| Compound | Symmetry | measured | Method | Remark | Formation energy [eV/atom] |
|---|---|---|---|---|---|
| InGaN2 | P-4m2, #115 | - | LDA | - | -0.45 |
| Au4Al3Ga5 | P-43m | - | PET-OMAD-S (machine-learned potential) | - | -0.31 |
| NbMo3 | P4/mmm, #123 | - | PET-OMat-S (machine-learned potential) | - | -0.07 |
| NaCl-type CdTe | - | CdTe (F-43m): formation enthalpy -92.5 kJ/mol (single crystal, 298 K) | BLYP | - | -0.30 |
| NbSiC2 | R3m | - | WC | doubtful: it includes the strain energy of another functional's geometry | 0.10 |
| Zr2TaC2N | P-3m1, #164 | - | PBE | doubtful: it includes the strain energy of another functional's geometry | -1.17 |
| B32 LiZn | - | - | r2SCAN | - | -0.21 |
| AgCuSn | F-43m, #216 | - | r2SCAN | - | 0.09 |
| Ge5C3 | P-43m, #215 | - | PBE | - | 0.60 |
| Mg6Sb3As | Cm, #8 | - | LDA | - | -0.45 |
| Hf2ZrTiN4 | I-4m2 | - | r2SCAN | - | -1.89 |
| GaAlBAs3 | P3m1, #156 | - | PBEsol | - | -0.06 |
| W7Mo | Pm-3 | - | r2SCAN | - | 0.12 |
| NaAlGe | P4/nmm | - | PBE | doubtful: it includes the strain energy of another functional's geometry | -0.19 |
| LiCu2Ge | Fm-3m, #225 | - | PET-OMat-S (machine-learned potential) | - | -0.19 |
| HfTi2N3 | I4/mmm, #139 | - | PET-OMat-S (machine-learned potential) | - | -1.78 |
| WCo2Ag | P4/mmm, #123 | - | PBEsol | - | 0.43 |
| PtMg | P213 | formation enthalpy -157 kJ/mol (give or take 0.022, at 298 K, by solution calorimetry) | LDA | - | -0.70 |
| antifluorite Li2Se | - | formation enthalpy -401.8 kJ/mol, or -1.388 eV/atom | PBEsol | - | -1.26 |
| Li2CP2 | I4/mmm, #139 | - | PET-OMat-S (machine-learned potential) | - | -0.06 |
| wurtzite SiGe | P63mc, #186 | - | PBE | - | 0.05 |
| Ti2MoCN2 | P3m1, #156 | - | WC | doubtful: it includes the strain energy of another functional's geometry | -1.36 |
| theta-TaN | P-6m2 | TaN (phase not stated): formation enthalpy -1.308 eV/atom (298 K) | revPBE | doubtful: it includes the strain energy of another functional's geometry | -1.20 |
| ZrMoC2 | P-6m2, #187 | - | PBEsol | - | -0.47 |